Calculated properties

[HSE06+D3(BJ)] ordered AlSe₀.₅S₀.₅ in R3m, 2D slab, 1-layer slab: theoretical smallest direct gap = 3.524 eV
[HSE06@PBE] Ge1 Sb2 Se1 Te3 in Cm (remark: doubtful: the step to a band edge, which was taken from another method's bands, may not hold here): theoretical smallest direct gap = 0.306 eV
[HSEsol] (100)-oriented ordered ZnSe₀.₈Te₀.₂ surface in I4̄m2, 6.1-Å-thick slab: theoretical smallest direct gap = 2.529 eV
[r2SCAN+rVV10] rock-salt PbTe in Fm-3m, (001) surface, 13.1 Å film: theoretical smallest direct gap = 1.406 eV; vs experiment: bulk PbTe (rocksalt, Fm-3m): smallest direct gap 0.32 eV (300 K)
[HSE06@PBE] (010)-oriented O5 Ta2 surface in Cmmm, 19.5-Å-thick slab: theoretical smallest direct gap = 3.877 eV; vs experiment: bulk O5 Ta2 (Amm2): band gap 4.0 eV (powder, diffuse reflectance)
[HSE06@PBE] Bi1 I6 Sb1 in P312, 2D slab, 1-layer slab: theoretical smallest direct gap = 3.071 eV
[PBE] wurtzite GaP in P63mc: theoretical smallest direct gap = 1.274 eV; vs experiment: GaP (P63mc): band gap 2.19 eV (nanostructure, film, 10 K, photoluminescence excitation)
[PBEsol] (100)-oriented Ag2 K1 Sb1 Te4 surface in I4̄2m, 11.0-Å-thick slab: theoretical smallest direct gap = 0.574 eV
[PBE0@PBE] (010)-oriented Li1 Sb1 Sr1 surface in Pnma, 9.5-Å-thick slab: theoretical smallest direct gap = 2.270 eV
[PBE] (110)-oriented c-BN surface, 6.4-Å-thick slab: theoretical smallest direct gap = 2.577 eV; vs experiment: BN (hexagonal (layered), P63/mmc): smallest direct gap 6.42 eV (film, 300 K, photocurrent excitation spectroscopy)
[LDA] Na1 O3 Ta1 in R3c: theoretical smallest direct gap = 2.707 eV; vs experiment: Na1 O3 Ta1 (orthorhombic perovskite, Pnma): band gap 4.0 eV
[HSE06@PBE] beta-GaS in P6₃/mmc, 2D slab, 3 ML: theoretical smallest direct gap = 2.826 eV; vs experiment: bulk GaS (P63/mmc): smallest direct gap 2.92 eV (modulated reflectance at room temperature)
[HSE06@PBE] (010)-oriented ordered In₀.₅Ga₀.₅N surface in Cm, 5.0-Å-thick slab: theoretical smallest direct gap = 1.661 eV; vs experiment: In0.5Ga0.5N (alloy, wurtzite, P63mc): band gap 1.75 eV (film, 295 K, optical absorption)
[revTPSS] Cd2SeS in Pmn21: theoretical smallest direct gap = 0.890 eV
[rSCAN] (001)-oriented alpha-cristobalite GeO₂ surface, 9.0-Å-thick slab: theoretical smallest direct gap = 2.740 eV; vs experiment: bulk GeO2 (rutile, P42/mnm): band gap 4.68 eV
[HSE06@PBE] Bi2Sb2Se3Te3 in Cm: theoretical smallest direct gap = 1.095 eV
[PBEsol0] A-type La₂O₃: theoretical smallest direct gap = 6.144 eV; vs experiment: La2O3 (C-form, Ia-3): optical gap 5.6 eV (film, onset of strong absorption, UV absorption edge)
[PBEsol] wurtzite MgTe in P6₃mc: theoretical smallest direct gap = 2.141 eV; vs experiment: band gap 3.49 eV (β, wurtzite, direct)
[vdW-DF-cx] ordered InSe₀.₅S₀.₅ in Cm, 2D slab, 1-layer slab: theoretical smallest direct gap = 1.866 eV
[HSE06@PBE] Cd1 S2 Se1 Zn2 in P3m1: theoretical smallest direct gap = 1.579 eV
[PBE] thortveitite-type Mg₂As₂O₇: theoretical smallest direct gap = 3.220 eV
[PBEsol+D3] BiCuSeO in P4/nmm (remark: doubtful: the gap is so narrow that the bands may be crossed or inverted): theoretical smallest direct gap = 0.155 eV
[r2SCAN+D3(BJ)] (110)-oriented zinc blende AlP surface in F4̄3m, 3.9-Å-thick slab: theoretical smallest direct gap = 2.811 eV; vs experiment: bulk AlP (F-43m): smallest direct gap 3.62 eV
[r2SCAN] As2 In3 P1 in I4̄m2: theoretical smallest direct gap = 0.372 eV; vs experiment: As2 In3 P1 (alloy, F-43m): band gap 0.7 eV (0 K, transmission edge and photoluminescence)